crystal	space group	system	functional	result	experimental value
tetragonal ordered Sn0.25Si0.75Se2	P-4	-	GLLB-SC	electron effective mass 0.48 m_0	-
orthorhombic Na2NiO2	Immm	+3% uniaxial strain parallel to [100]	PBE	computed bandgap energy 0.63 eV	-
orthorhombic ordered Mg0.2Zn0.8O	Imm2	+2.4% uniaxial strain parallel to [010]	r2SCAN	computed bandgap energy 1.56 eV	Mg0.2Zn0.8O (wurtzite, P63mc): band gap 3.58 eV (film, 300 K, UV-Vis transmittance and reflectance)
NbMoS3Se	-	sheet	PBE	electronic density of states near the Fermi level (within about 0.2 eV) 0.468 states/eV per atom	-
tetragonal ZrGeO4	P4/nbm	-	PBE	electron effective mass 0.98 m_0	-
CaMg4Y	P-6m2	-	PET-OMat-S (machine-learned potential)	volume 26.9 Å³/atom	-
cubic Co7Ru	Im-3m	-	PBEsol	volume 11.2 Å³/atom	-
3R-MoSSe	-	-1% uniaxial strain parallel to [11-20]	PBE+D3(BJ)	c 18.43 Å; crystal density 6.294 g/cm3; mean nearest-neighbour distance 2.439 Å; shortest S–neighbor distance in the first coordination shell 2.398 Å; d_max from S to its first coordination shell 2.405 Å; avg. transverse strain ε_T 0.222 %	-
tetragonal YScN2	P4/mmm	-	PBE	E_f -1.97 eV/atom	-
trigonal Hf3S4Se2	P-3m1	-	PBE+D3(BJ)	volume 22.5 Å³/atom	-
zinc-blende GaSb	F-43m	-3% biaxial strain in the (111) plane	CHGNet 0.3.0+D3(BJ) (machine-learned potential)	volume 27.8 Å³/atom	-
cubic InBi	F-43m	-	SevenNet-0 (machine-learned potential)	incompressibility 33 GPa	-